Compound, Space group, Case, Functional, Remark, Result, experiment
skippenite (Bi₂Se₂Te), "R3̄m, no. 166", "2D sheet, number of layers: 3", PBE+D3(BJ), -, calculated electronic band gap 0.6 eV, "bulk Bi2Se2Te (alloy, R-3m): band gap 0.25 eV (ARPES at 10-80 K)"
SnGeSb₂Te₅, "Cm, no. 8", -, PBE, -, cell volume per atom 33 A^3/atom, -
H₄SnN₂F₂, "C2/m, no. 12", -, SevenNet-l3i5+D3(BJ) (machine-learned potential), -, cell volume per atom 10 A^3/atom, "volume 9.46 Å³/atom (293 K, diffraction)"
Cs₃Mg₃BrCl₈, "Cm, no. 8", -, r²SCAN, -, cell volume per atom 28 A^3/atom, -
ordered Sc₀.₆In₀.₄N, "R3̄m, no. 166", "neutral missing N atom (next to 6 In), 30 atoms per supercell", PBEsol, -, average outward displacement of the defect's nearest neighbors 0.019 Å; largest atomic shift in the host crystal 0.047 Å, -
Ta₂MoSiN₂, "Amm2, no. 38", -, PBE, -, cell volume per atom 13 A^3/atom, -
CdSiS₃, "P3m1, no. 156", "2D sheet, 1L", r2SCAN+D3(BJ), doubtful, E_vac − EF 5.0 eV, -
ordered In₀.₅Ga₀.₅N, "P3m1, no. 156", "neutral antisite N on the Ga sublattice, supercell size: 36 atoms, reference: pure elements", PBE, doubtful: it includes the strain energy of another functional's geometry, E_form 6.1 eV, -
ordered MoS₁.₅Se₀.₅, "P2₁/m, no. 11", "2D sheet, number of layers: 2", LAK, -, IP 5.9 eV, -
Ga₂Al₂P₃Cl₃, -, "(100) thin film, thickness t ≈ 10 Å (ordered-cell indices)", PBE, -, calculated smallest direct gap 1.546 eV, -
SiO₂ (silica), "Pna2₁, no. 33", "(010) surface, d_slab = 14.1 Å", PBE, doubtful: it includes the strain energy of another functional's geometry, surface formation energy 1.8 J/m2, SiO2 (phase not stated): mean surface energy 0.287 J/m² (surface free energy in vacuo)
TiSnSSe₃, "Pm, no. 6", "2D sheet, 1L", r2SCAN+SOC, -, E_vac − EF 5.9 eV, -
Co (cobalt), "Fm3̄m, no. 225", -, PBEsol, -, a 3.462 Å, "a = 3.55 Å (fcc (β), 293 K)"
HfPtGe2, Pmn21, "(100) surface, 3.8 Å film", r2SCAN+SOC, doubtful: it includes the strain energy of another functional's geometry, surface formation energy 1.3 J/m2, -
alpha-CdSO4, Pmn21, -, PBE+D3, -, calculated width of the largest electronic gap close to EF 2.974 eV; calculated electronic gap between occupied and empty levels 2.974 eV, -
W2Se3Te, P21/m, "sheet, 1 layer", optB86b-vdW, doubtful, EA 3.9 eV, -